Calculated properties

formula, symmetry, system, functional, remark, result, experiment
Sn2Bi2Te2S3, Cm, -, DFT (r2SCAN), -, conduction-band effective mass 0.34 mₑ, -
barium aluminum tantalate (Ba2AlTaO6), Fm-3m, -, SevenNet-0+D3(BJ) (machine-learned potential), -, polycrystalline shear modulus in the Voigt-Reuss-Hill approximation 88.02 GPa; aggregate Young's modulus Y (VRH) 223.2 GPa; ν_VRH 0.268; vL (polycrystal) 6.090 km s⁻¹; vt (polycrystal) 3.429 km s⁻¹; Debye temperature from elastic wave velocities 485.1 K, -
MgCu2GeTe3Se, Cm, -, DFT (r2SCAN), -, highest zone-center phonon frequency of the computed cell 274.1 cm⁻¹; mixing enthalpy with respect to I-42m MgCu2GeSe4 and I-42m MgCu2GeTe4 9.394 meV atom⁻¹, -
BaLa2O3 (barium lanthanum oxide), P-3m1, -, HSEsol+SOC, -, lowest zone-center optical phonon frequency (negative if imaginary) 84.74 cm⁻¹, -
Mg4ZnO5 (magnesium zinc oxide), Immm, -2% (010) biaxial strain, DD-PBE0, -, calculated minimum direct energy gap 6.781 eV, -
Al4PAsSb2, I-42m, -, DFT (r2SCAN), -, hole eff. mass (directional harmonic avg.) 0.245 mₑ; highest zone-center phonon frequency of the computed cell 378.9 cm⁻¹, -
BN, F-43m, +2.4% uniaxial strain along [001], PET-MAD-S 1.6 (machine-learned potential), -, cell volume per atom 5.9 Å3/atom, unstrained BN (F-43m): volume 5.91 Å³/atom (diffraction)
Ru-Co-Ag compound RuCo2Ag, P3m1, at 3 gigapascals, DFT (r2SCAN), -, average DOS within approximately ±0.2 eV of the Fermi level 0.755 states/eV per atom; mean carrier speed at the Fermi energy 3.617 10⁵ m/s; spin polarization near the Fermi level -25.78 %; largest on-site spin moment 1.980 μB, -
BaAu2GeSe4, I222, -, MS-PBEl, doubtful: it includes the strain energy of another functional's geometry, ΔEf -0.70 eV/atom, -
gallium oxide (Ga2O3), P6_3/mmc, -, HSEsol, doubtful: it includes the strain energy of another functional's geometry, energy relative to the C2/m phase 81.82 meV atom⁻¹, -
Li4CuSi (lithium copper silicide), P4/mmm, -, PET-OMat-S (machine-learned potential), without LO-TO splitting, highest Γ-point phonon frequency 388 cm⁻¹, -
Ga3BN2P2, P-4m2, -, DFT (PBEsol), -, polycrystalline shear modulus in the Voigt-Reuss-Hill approximation 92.46 GPa; aggregate Young's modulus Y (VRH) 228.9 GPa; single-crystal elastic constant C11 289.2 GPa; single-crystal elastic constant C12 44.80 GPa; single-crystal elastic constant C13 103.8 GPa, -